SrCaSi [P-62m, #189] / PET-MAD-S 1.6 (machine-learned potential) / cell volume per atom 30.3 Å3/atom; vs measured: SrCaSi (Pnma): volume 30.63 Å³/atom (diffraction)
L12 VPd3, Co incorporated on the Pd sublattice, substitution level 1/24 / SevenNet-0 (machine-learned potential) / substitutional energy 0.39 eV
ZrNiAl(10-10) surface [P-62m, #189], 17.8-Å-thick slab / r2SCAN / avg. NN distance rNN 2.548 Å / slab thickness between the outermost nuclei 16.41 Å / minimum atomic pair distance r_min 2.424 Å
ordered Hf0.6Ti0.4Se2 [C2/m, #12], sheet, 2-layer / r²SCAN+D3(BJ)-ATM / CBM depth below vacuum 5.38 eV
stannite-type Cu2ZnGeS4 / SG4 / theoretical largest eigenvalue gap in the neighborhood of the Fermi level 0.490 eV / theoretical energy gap between occupied and unoccupied states 0.490 eV; vs measured: band gap 2.25 eV (stannite, 300 K, direct)
tetragonal CsAuI3 [I4/mmm, #139] / r2SCAN / length of lattice vector a 8.354 Å / unit-cell parameter c 12.27 Å / ρ_calc 5.512 g cm⁻³ / avg. NN distance rNN 2.964 Å / ⟨dNN⟩ for I 2.658 Å; vs measured: a = 8.285, c = 12.085 Å (tetragonal distorted perovskite, single crystal, 298 K, single-crystal X-ray diffraction)
SrCaLa2In4 [R-3m] / r2SCAN / length of lattice vector a 5.591 Å / unit-cell parameter c 27.46 Å
Cd3Zn2Se2Te3(100) surface [Imm2, #44], 8.7-Å-thick slab / r2SCAN / surface energy per unit area 0.26 J/m²
Na2PdS2 [Cmc2_1, #36], Ca incorporated on the Na sublattice (7-fold site), substitution level 1/12 / r²SCAN+SOC / substitutional energy -1.29 eV
InAl2PSb2 [Imm2, #44] / HSE06 / length of lattice vector a 4.302 Å / b lattice parameter 12.78 Å / unit-cell parameter c 6.069 Å / ρ_calc 4.410 g cm⁻³ / avg. NN distance rNN 2.503 Å / mean In–neighbor distance (4 nearest neighbors) 2.708 Å
PuOsB2 [Pnma, #62], W incorporated on the Pu sublattice, substitution level 1/8 / PBEsol / electronic DOS in a window of about ±0.4 eV centered on the Fermi energy 1.201 states/eV per atom / spin polarization around the Fermi energy 71.54 % / net spin magnetic moment per cell 29.53 Bohr magnetons / maximum local spin moment 4.020 Bohr magnetons
Pb3CdSeTe3 [Cm], (010) surface, 6.6 Å film / HSE06 / theoretical band gap 1.04 eV
RhPd8 [I4/mmm], (110) surface, 5.8 Å film / r²SCAN+SOC (remark: doubtful: it includes the strain energy of another functional's geometry) / surface energy per unit area 1.71 J/m²
Cu2AlGaBr8 [C2, #5] / revM06 (remark: doubtful: it includes the strain energy of another functional's geometry) / energy of mixing ΔE_mix (reference states: CuGaBr4 and CuAlBr4, both in space group I-4) 0.096 meV per atom
Rh12Bi6Te17Se [P1] / r2SCAN / length of lattice vector a 9.663 Å / b lattice parameter 9.665 Å / unit-cell parameter c 9.674 Å
CaNi2SiAs(100) surface [I4mm, #107], 7.9-Å-thick slab / PET-OMat-S (machine-learned potential) / surface energy per unit area 1.09 J/m²
Rh4Ni3PtGe4 [P-43m, #215] / optB86b-vdW / theoretical band gap 0.00 eV
Al3B2As5 [R3m, #160], neutral B-site vacancy (site 2 of 2), supercell size: 70 atoms, reference: pure elements / AM05 (remark: doubtful: it includes the strain energy of another functional's geometry) / E_form 0.58 eV
Zr3Mn2Zn [P4/mmm, #123] / r2SCAN (remark: doubtful: it includes the strain energy of another functional's geometry) / formation energy from the elements -0.02 eV atom⁻¹
Ge2Si5C [Cm, #8], B incorporated on the Si sublattice (site 4 of 5), substitution level 1/30 / r2SCAN / electronic DOS in a window of about ±0.4 eV centered on the Fermi energy 0.093 states/eV per atom
Al4Hf2ZrC6 [R3m, #160], Si incorporated on the C sublattice (site 2 of 6), substitution level 1/24 / PBEsol (remark: doubtful) / substitutional energy 3.07 eV
YIr2P2, (100) film, about 8 Å thick (on the ordered crystal's own axes) / N12 / WF 3.94 eV
Sr5AgO6 [C2/m] / PBEsol / formation energy from the elements -2.31 eV atom⁻¹
BaCaScTaO6 [F-43m, #216] / r2SCAN / cell volume per atom 13.5 Å3/atom